DFT results

1. rhodium silicide (RhSi) [Pnma, orthorhombic], (111) facet, outer planes as cut: Si/Rh/Si2/Rh at depths of 0.0/0.2/0.3/0.4 Å, axes: 5.6 × 3.1 × 6.4 Å: rev-vdW-DF2 (remark: not checked against measurements) work function 4.81 eV
2. Ir(110)-(1×2), with missing rows: r²SCAN+rVV10 work function 5.29 eV
3. nickel monoaluminide (NiAl) [Pm-3m, cubic], (430) facet, unreconstructed, vicinal to (110), lowest-energy edge termination in PBEsol at midway chemical potentials, whose least coordinated atom is Al with 8 neighbours, with 0.5 more Al atoms per period than the crystal and its terraces would have: RPBE on rescaled PBEsol geometries (remark: not checked against measurements) work function 4.42 eV; vs measured: NiAl (Pm-3m): work function = 4.8 eV (single crystal, (110) face)
4. platinum silicide (PtSi) [Pnma, orthorhombic], (100) facet, outer planes as cut: Pt/Pt/Si/Si at depths of 0.0/0.1/1.0/1.9 Å, axes: 5.7 × 3.6 × 6.0 Å: r²SCAN+rVV10//rev-vdW-DF2 (remark: not checked against measurements) work function 5.32 eV; vs measured: PtSi (Pnma): work function = 4.97 eV
5. nickel disilicide (NiSi₂), (223) facet, fluorite structure, unreconstructed, terrace ending in a whole Si-Ni-Si layer, vicinal to (111), third lowest-energy edge termination in PBEsol at midway chemical potentials, whose least coordinated atom is Ni with 4 neighbours, with 1 fewer Si atom per period than the crystal and its terraces would have: r²SCAN+rVV10 on rescaled PBEsol geometries (remark: not checked against measurements) work function 4.63 eV
6. cobalt disilicide (CoSi₂), (553) facet, fluorite structure, unreconstructed, terrace ending in a whole Si-Co-Si layer, vicinal to (111), second lowest-energy edge termination in PBEsol at midway chemical potentials, whose least coordinated atom is Si with 4 neighbours, with 1 more Si atom per period than the crystal and its terraces would have: DFT (PBEsol) (remark: not checked against measurements) work function 5.14 eV
7. scandium monosilicide (ScSi) [Cmcm, orthorhombic], (131) facet, outer planes as cut: Sc/Sc/Si2/Sc at depths of 0.0/1.4/1.7/2.1 Å, axes: 4.0 × 9.9 × 3.7 Å: r²SCAN+rVV10//rev-vdW-DF2 (remark: not checked against measurements) work function 2.91 eV
8. rhodium (Rh) [Fm-3m, cubic], (111) facet, 15.4 Å slab, relaxed in the 1×1 cell, cut between atomic planes 2.19 Å apart: DFT (r2SCAN) work function 5.13 eV; vs measured: work function = 5.46 eV (single crystal, (111) face, recommended value from a review of measurements)
9. S-covered Cu(100) surface at θ = 0.25 ML: r²SCAN+rVV10 (remark: the added element's arrangement is assumed) work function 5.30 eV
10. graphene: r²SCAN+rVV10 work function 4.27 eV
11. palladium silicide (Pd₂Si) [P-62m, hexagonal], (20-21) facet, outer planes as cut: Si/Pd/Pd/Pd at depths of 0.0/0.1/0.7/1.4 Å: r²SCAN+rVV10//rev-vdW-DF2 (remark: not checked against measurements; the surface reconstructs far from this termination) work function 4.71 eV; vs measured: Pd2Si (P-62m): work function = 5.1 eV (approximate mid-value of reported values)
12. bare TiN(111), ending in Ti: RPBE on r²SCAN+rVV10 geometries work function 4.51 eV
13. zirconium disilicide (ZrSi₂) [Cmcm, orthorhombic], (111) facet, outer planes as cut: Zr/Zr/Si/Si2 at depths of 0.0/0.7/0.9/1.7 Å, axes: 3.7 × 14.8 × 3.7 Å: rev-vdW-DF2 (remark: not checked against measurements) work function 3.24 eV; vs measured: ZrSi2 (Cmcm): work function = 3.8 eV (298 K)
14. zirconium trialuminide (ZrAl₃) [I4/mmm, tetragonal], (110) facet, outer planes as cut: Al2Zr2/Al4/Al2Zr2/Al4 at depths of 0.0/1.4/2.8/4.3 Å, axes: 4.0 × 4.0 × 17.3 Å: RPBE//rev-vdW-DF2 (remark: not checked against measurements) work function 3.75 eV; vs measured: ZrAl3 (phase not stated): work function = 3.31 eV (1400 K, approximate)
15. Ru(0001) with 25% of its top-layer atoms replaced by W: r²SCAN+rVV10 (remark: the added element's arrangement is assumed) work function 5.21 eV
16. aluminum (Al) [Fm-3m, cubic], (111) cleavage through a layer of substitutional As on Al sites, 3.63 As per nm² or 1 per 4 primitive cells of the plane, neutral cell, cut between atomic planes 2.30 Å apart, with As on the relaxed surface after cleaving: DFT (r2SCAN) work function (of the face with As) 4.41 eV
17. Al3Ti [I4/mmm], (110) surface, outer planes as cut: Al2/AlTi/Al2/AlTi at depths of 0.0/1.4/2.7/4.1 Å, axes: 3.8 × 3.8 × 8.6 Å: RPBE//rev-vdW-DF2 (remark: not checked against measurements) work function 4.08 eV
18. Rh₂Si(101) surface [Pnma, orthorhombic], outer planes as cut: Rh/Rh/Rh/Si at depths of 0.0/0.2/0.4/0.7 Å, number 1 by rising energy of 2 such terminations, which differ deeper down, axes: 5.5 × 3.9 × 7.4 Å: r²SCAN+rVV10//rev-vdW-DF2 (remark: not checked against measurements) work function 4.64 eV
19. niobium disilicide (NbSi₂) [P6₄22, hexagonal], (11-21) facet, outer planes as cut: NbSi/Si/NbSi2/NbSi at depths of 0.0/0.1/0.4/0.8 Å: r²SCAN+rVV10//rev-vdW-DF2 (remark: not checked against measurements) work function 4.40 eV; vs measured: NbSi2 (P6222): work function = 4.2 eV
20. Mo(110) with 25% of its top-layer atoms replaced by Si: DFT (PBEsol) (remark: the added element's arrangement is assumed) work function 4.55 eV
21. PtAl2 [Fm-3m], (311) surface, outer planes as cut: Al/Pt/Al/Al at depths of 0.0/0.4/0.9/1.8 Å: optB88-vdW//rev-vdW-DF2 (remark: not checked against measurements; the surface reconstructs far from this termination) work function 4.47 eV
22. clean TiC(100): PBEsol on r²SCAN+rVV10 geometries work function 4.46 eV
23. ruthenium aluminide (RuAl) [Pm-3m, cubic], (201) facet, unreconstructed, vicinal to Al-ended (100), lowest-energy edge termination in PBEsol at midway chemical potentials, whose least coordinated atom is Al with 6 neighbours, with 0.5 more Al atoms per period than the crystal and its terraces would have: r²SCAN+rVV10 on rescaled PBEsol geometries (remark: not checked against measurements) work function 4.06 eV
24. nickel monosilicide (NiSi) [Pnma, orthorhombic], (100) facet, outer planes as cut: Si/Ni/Ni/Si at depths of 0.0/0.9/1.0/1.9 Å, axes: 5.2 × 3.4 × 5.6 Å: rev-vdW-DF2 (remark: not checked against measurements) work function 5.02 eV; vs measured: NiSi (Pnma): work function = 4.82 eV